* rhombohedral InGa2Al2Sb5 in R3m, +3.6% shear strain between [11-20] and [1-100]: RPBE (remark: doubtful: the gap is so narrow that the bands may be crossed or inverted) calculated Eg (direct) 0.140 eV
* orthorhombic Si2GeO6 in C222, +2% biaxial strain in the (001) plane: HSE06@PBE calculated Eg (direct) 6.764 eV
* Bi2O2Se in I4/mmm, +3% shear strain between [100] and [001]: r2SCAN+rVV10 calculated Eg (direct) 1.650 eV
* tetragonal Ba6TiSiO10 in I-42m: PBE calculated Eg (direct) 2.929 eV
* trigonal AgInAsCl in P3m1, +1% biaxial strain in the (0001) plane: LDA calculated Eg (direct) 0.198 eV
* monoclinic SnGe3S2Se2 in Pm, +0.8% biaxial strain in the (001) plane: HSE06@PBE calculated Eg (direct) 1.577 eV
* tetragonal MgLa2O4 in I4/mmm, +0.8% uniaxial strain along [110]: r2SCAN+rVV10 calculated Eg (direct) 2.967 eV
* TiHfO4 in Cmmm: B3PW91 calculated Eg (direct) 4.038 eV
* monoclinic MgZnO2 in Cm, +2% uniaxial strain along [100], other dimensions held: PBE calculated Eg (direct) 1.839 eV [observed: MgZnO2 (alloy, P63mc): band gap = 4.5 eV (film)]
* GeS2 in Ibam, +1.2% biaxial strain in the (001) plane: HSE06+D3(BJ) calculated Eg (direct) 3.248 eV
* trigonal InGaAs2 in P3m1, on the lattice of InGaP2: TPSS calculated Eg (direct) 0.271 eV [observed: Ga0.5In0.5As (alloy, F-43m): band gap = 0.72 eV (polycrystal, 300 K, direct, n = 5e16 to 2.5e18 cm-3, photoconductivity)]
* Ga3AlAs4 in P3m1, -1.5% uniaxial strain along [0001]: PBEsol calculated Eg (direct) 0.582 eV [observed: Ga0.75Al0.25As (alloy, F-43m): band gap = 1.81 eV (film, 300 K, direct, reflectivity)]
* orthorhombic InScAl2O6 in Imm2: HSE06 calculated Eg (direct) 4.124 eV
* hexagonal Lu2GaScS6 in P-6m2: HSE03 calculated Eg (direct) 1.444 eV
* Pb3GeSSe2Te, atomically thin sheet, +1.5% uniaxial strain along a shortest lattice vector, other dimensions held: HSEsol calculated Eg (direct) 1.577 eV
* cubic CsPbBr3 in Pm-3m, -1.6% uniaxial strain along [111]: GLLB-SC calculated Eg (direct) 2.891 eV
* tetragonal BaSrF4 in P4/nmm, +0.5% biaxial strain in the (001) plane: PBEsol calculated Eg (direct) 6.785 eV
* monoclinic ScGa2BAs4 in Pm: HSE06 calculated Eg (direct) 0.993 eV
* tetragonal SnPbO2 in P4mm, -4.5% biaxial strain in the (001) plane: PBE (remark: doubtful: the gap is so narrow that the bands may be crossed or inverted) calculated Eg (direct) 1.709 eV
* orthorhombic CaMgAsBr in Pmm2: PBE calculated Eg (direct) 1.278 eV
* rock-salt PbTe in Fm-3m, +2% uniaxial strain along [001]: HSE06@PBE calculated Eg (direct) 1.162 eV [observed: unstrained PbTe (rocksalt, Fm-3m): smallest direct gap = 0.32 eV (300 K, direct)]
* tetragonal InGaO3 in I4/mcm: PBE+D3(BJ) calculated Eg (direct) 0.519 eV [observed: InGaO3 (β-Ga2O3 type, C2/m): band gap = 3.3 eV (approximate)]
* rock-salt SnTe in Fm-3m, +2% biaxial strain in the (001) plane, other dimensions held: PBE calculated Eg (direct) 0.161 eV [observed: unstrained SnTe (Fm-3m): band gap = 0.3 eV (0 K)]
* 1T-SnSSe, +1.6% biaxial strain in the (0001) plane, other dimensions held: PBEsol+D3(BJ) calculated Eg (direct) 0.845 eV
* trigonal TiSi5C6 in P3m1, +1% uniaxial strain along [11-20], other dimensions held: PBEsol calculated Eg (direct) 1.392 eV
* K2Hg3Ge2Te8 in C2: HSE06@PBE calculated Eg (direct) 1.240 eV
* tetragonal Rb2TaNbO6 in P4/mmm: PBE0@PBE calculated Eg (direct) 4.517 eV
* YScTaNbO8 in P2: LAK calculated Eg (direct) 4.499 eV
* orthorhombic Na2TaNbO6 in Pmm2: r2SCAN calculated Eg (direct) 2.620 eV
* Sc3SbTe6, atomically thin sheet: HSE06 calculated Eg (direct) 1.502 eV
* Al4P2AsSb in P-42m, -3.6% uniaxial strain along [110]: GW (G₀W₀@PBE) calculated Eg (direct) 0.799 eV
* Ga6Te3Se2S, atomically thin sheet: PBE0 calculated Eg (direct) 2.487 eV